Calculated properties

According to r2SCAN, a (112)-oriented monoclinic In1 Pd8 Sb2 surface (No. 12) has a specific surface energy of 1.1 J/m².
At the r2SCAN level, RbCu2VS4 (Ama2) (remark: another defect is cheaper) shows a lowest E$_{f}$ (antisite pair) of 2.47 eV.
At the DD-r2SCANH with spin-orbit coupling level, cubic ordered In$_{0.75}$Al$_{0.25}$P (No. 215) shows a theoretical band-gap energy of 2.3 eV. Experimentally, In0.75Al0.25P (alloy, P63mc) has a band gap of 2.05 eV (nanostructure, 300 K, cathodoluminescence).
At the r2SCAN level, orthorhombic Al10 C20 N1 Zr40 (No. 38) (spin-unpolarized) shows an enthalpy of formation of -0.7 eV/atom.
At the HSE06 level, tetragonal ordered In$_{0.75}$Ga$_{0.25}$P (No. 121) shows a theoretical direct gap E$_{g}$^dir of 1.67 eV and a theoretical electronic band gap E$_{g}$ with SOC included of 1.64 eV. Experimentally, In0.75Ga0.25P (P63mc) has a band gap of 1.6 eV (nanostructure, 10 K, photoluminescence assigned to band-to-band emission).
At the the RPA on formation and cohesion (on r2SCAN's orbitals) level, A15 Mo$_{3}$Sn (No. 223) shows an E$_{coh}$ (RPA) of 5.61 eV/atom.
At the G0W0 with the Wannier-Mott model (from r2SCAN) level, monoclinic S2 Se1 Zn3 (No. 9) (remark: with the binding by the Wannier-Mott model) shows a theoretical E$_{g}$^opt (G0W0+BSE) of 3.32 eV and a lowest direct exciton energy (G0W0+BSE) of 3.32 eV.
According to HSE06, pyrochlore Bi2Sn2O7 (Fd-3m) has a theoretical direct gap E$_{g}$^dir of 4.21 eV and a theoretical electronic band gap E$_{g}$ with SOC included of 3.37 eV. When Bi2Sn2O7 (phase not stated) is measured, the optical gap is 2.79 eV (powder, direct-transition Tauc plot, UV-vis diffuse reflectance).